Computed values

## calcite-type CdCO₃
GGA-PBEsol results
formation enthalpy: -1.4 eV/atom
experiment: formation enthalpy -750.6 kJ/mol

## rock-salt KH
GW (G0W0 from PBE) results
calculated energy band gap: 6.1 eV

## rock-salt TaC, -0.5% (001) biaxial strain
GGA-PBEsol results
cell volume per atom: 11 Å3/atom
experiment: unstrained TaC (Fm-3m): volume 11.04 Å³/atom (diffraction)

## LiF (Fm-3m), at 5 GPa
GGA-PBE results
cell volume per atom: 8 Å3/atom
experiment: LiF (Fm-3m) at ambient pressure: volume 8.17 Å³/atom (diffraction)

## Be (P6₃/mmc)
GGA-PBEsol results
cell volume per atom: 8 Å3/atom
experiment: volume 8.11 Å³/atom (diffraction)

## rutile SnO₂, -2.4% (001) biaxial strain
GGA-PBEsol results
hole effective mass (harmonic mean over directions): 1.370 m0
GH: 85.63 GPa
E_Hill: 227.4 GPa
elastic stiffness constant C11: 254.3 GPa
elastic stiffness constant C12: 206.0 GPa
experiment: unstrained SnO2 (P42/mnm): shear modulus 101.8 GPa (single crystal, average of measured elastic constants), Young's modulus 263 GPa (298 K), C11 262 GPa (single crystal, ultrasonic pulse superposition); unstrained SnO2 (cassiterite (rutile structure), P42/mnm): C12 177.2 GPa (298 K)

## Ti₂CN (P4/mmm), 1:1 superlattice
GGA-PBEsol results
electrical resistivity at 300 K: 14 μΩ-cm

## bcc Na, under 8 GPa pressure
GGA-PBEsol results
density of states within about 0.2 eV of the Fermi energy: 0.358 states/eV per atom
⟨vF⟩: 11.76 10⁵ m/s
GH: 6.19 GPa
E_Hill: 17.47 GPa
elastic stiffness constant C11: 35.37 GPa
elastic stiffness constant C12: 31.56 GPa
experiment: Na (Im-3m) at ambient pressure: shear modulus 2.53 GPa, C12 6.1 GPa (single crystal, 300 K); Na (bcc, Im-3m) at ambient pressure: Young's modulus 6.8 GPa (298 K), C11 7.68 GPa (single crystal, 298 K)